Calculated properties

Q: What does PBE give for YbTlSSe (R3m) (remark: doubtful)?
A: The volume is 26.2 Å³/atom.

Task: estimate the PBEsol result for CaMgOS (R3m) (at 2.5 GPa).
Answer: volume 15.1 Å³/atom

Q: What does PBE give for NbIrCoNi (Pmmm)?
A: The volume is 13.3 Å³/atom.

Q: What does r²SCAN give for tetragonal SrSnO3 (I4/mcm) (+3% biaxial strain in the (100) plane)?
A: The volume is 13.8 Å³/atom.
Experimentally, unstrained SrSnO3 (Pnma) has a volume of 13.13 Å³/atom (diffraction).

Q: What does PW91 give for W$_{6}$Ir$_{5}$Pt (Pmm2) (at 10 GPa)?
A: The volume is 14.9 Å³/atom.

Q: What does PBEsol give for face-centered cubic ruthenium?
A: The volume is 13.4 Å³/atom.
Experiment gives Ru (P63/mmc) a volume of 13.55 Å³/atom (diffraction).

Task: estimate the optB88-vdW result for Zn4SSe3 (Pmm2).
Answer: volume 20.4 Å³/atom

Task: estimate the r²SCAN result for L12 FePt3 (Pm-3m) (remark: not the ground state).
Answer: volume 14.7 Å³/atom
Experiment gives FePt3 (Pm-3m) a volume of 14.42 Å³/atom (diffraction).